1. O16 Pb1 Si4 Zr3 (P-4m2, No. 115), (100) surface: r²SCAN+rVV10 semilocal ionisation energy 8.15 eV, semilocal electron affinity 5.80 eV
2. Ge with 10% Si, doped with 10^20.4 cm⁻³ Mg, grown at 650 °C: our DFT code (r²SCAN) log10 of the holes per cm³ 18.96, acceptor level 0.0157 eV, log10 of the solubility per cm³ 13.60, supersaturation 1.04 eV
3. La2 Pb1 Pd2 (P4/mbm, No. 127): r2SCAN meta-GGA volume 25.3 Å³/atom; vs experiment: volume 24.87 Å³/atom (diffraction)
4. Pb impurity in Ag at 295 °C and −0.3 GPa: PBEsol barriers and modes in the five-frequency model (remark: positive pressure is hydrostatic tension) log10 of the solute's D in cm²/s -15.79
5. Te1 Th1 Zr3 (I4/mmm, No. 139): r²SCAN+rVV10 net magnetic moment 0.00 μB/atom
6. Br1 N1 Zr1 (Pmmn, No. 59): rev-vdW-DF2 calculated band gap 1.80 eV
7. 2H delafossite CuInO2: r²SCAN+rVV10 net magnetic moment 0.00 μB/atom
8. Pr1 Pt1 (Cmcm, No. 63): DFT (PBEsol) formation energy -1.03 eV/atom; vs experiment: formation enthalpy -206.9 kJ/mol (298 K, high temperature calorimetry)
9. LaThTc3Os (P-3m1): DFT (PBE) net magnetic moment 0.00 μB/atom
10. calcite-type AlBO3: HSE06 hybrid DFT calculated least direct gap 8.05 eV
11. annealed Ga-doped Ge (Ga content 10^20.45 cm⁻³, growth temperature 700 °C, hydrogen pressure during growth 10^−4 bar, annealing temperature 600 °C): HSE (25% exact exchange in Si, 33% in Ge) defect energies in mass action (remark: in holes, at the solubility limit) log10 of the doping limit per cm³ 20.56
12. Cs1 Cu3 O2 (P-3m1, No. 164), (0001) surface: r²SCAN+rVV10 surface energy 0.39 J/m2
13. C1 Gd2 I1 (R-3m, No. 166): r2SCAN meta-GGA net magnetic moment 3.69 μB/atom
14. Au (P6_3/mmc, No. 194): r2SCAN meta-GGA volume 17.5 Å³/atom; vs experiment: Au (Fm-3m): volume 16.88 Å³/atom (293 K, diffraction)
15. Ca1 Pd2 Si2 (I4/mmm, No. 139): r2SCAN meta-GGA formation energy -0.81 eV/atom
16. Cs2NaBiCl6 (Fm-3m): r²SCAN+rVV10 density 3.78 g/cm³, energy above competing phases -12 meV/atom, cohesive energy 3.25 eV/atom
17. Bi1 Cl6 Li1 Mg1 (R3, No. 146): r²SCAN+rVV10 density-of-states mass of the electrons 3.09 mₑ, electron mass in the lightest direction 0.93 mₑ, electrons' distance to the next band at their edge 1.04 eV, density-of-states mass of the holes 12.86 mₑ, hole mass in the lightest direction 2.90 mₑ, hole mass in the heaviest direction 22.17 mₑ
18. Pb1 Pd2 Sm1 (Fm-3m, No. 225): r2SCAN meta-GGA volume 20.7 Å³/atom
19. CaPtBe (P21/c): r²SCAN+rVV10 calculated band gap 0.00 eV
20. Ho2 Pt1 Ru1 (P4/mmm, No. 123): r2SCAN meta-GGA density 13.15 g/cm³, energy above competing phases 33 meV/atom, states at Fermi level 0.32 per eV per atom
21. Al2 Se2 Te1 (I4_1md, No. 109), arsenic substituting for selenium (As_Se): the study of a defect (r²SCAN+rVV10, against HSE06's band edges) defect's formation energy in mid-gap, under the growth that favours it 0.54 eV
22. delafossite AgLuO2: r2SCAN meta-GGA formation energy -2.47 eV/atom
23. Tl3AlF6 (C2/m): r²SCAN+rVV10 formation energy -2.75 eV/atom
24. Tl3TaTe2Se2 (Fmm2): HSE06+D3 calculated band gap 1.51 eV
25. wurtzite CoO (P6_3mc, No. 186), neutral oxygen vacancy (V_O), O-rich: r²SCAN+U formation energy 4.48 eV
26. GaP, doped with 10^19.8 cm⁻³ Be, grown at 800 °C with anion share 0.55: our DFT code (r²SCAN) log10 of the holes per cm³ 19.80, log10 of the solubility per cm³ 19.84, supersaturation -0.0170 eV
27. AlN supercell with 1 extra B, 1 extra Sc, 1 extra H and 2 missing Al (net charge −1, structure 513591): our DFT code (PBEsol) energy from the start -2.02 eV
28. Ir1 P1 S1 (P2_13, No. 198), (201) surface: r2SCAN meta-GGA surface energy 2.03 J/m2
29. ThTe2I2 (C2/m): r²SCAN+rVV10 net magnetic moment 0.00 μB/atom
30. Ac1 Ru2 Si2 (I4/mmm, No. 139), (001) surface: DFT (PBE) work function 1.86 eV
31. Ga1 H2 Rb1 (Pnma, No. 62): r2SCAN meta-GGA volume 19.9 Å³/atom; vs experiment: volume 19.94 Å³/atom (298 K, diffraction)
32. sample of CuI with 10^16.8 Zn and 10^18.4 Ag dopant atoms per cubic centimeter that was grown at 275 °C (anion share 0.7, hydrogen pressure 10^−3 bar) before annealing at 200 °C: VASP (PBEsol with hybrid band edges) (remark: hydrogen from H2 or its compound with the anion, whichever gives it the lower chemical potential) log10 of the holes per cm³ 18.83, log10 of the compensating charge per cm³ 17.45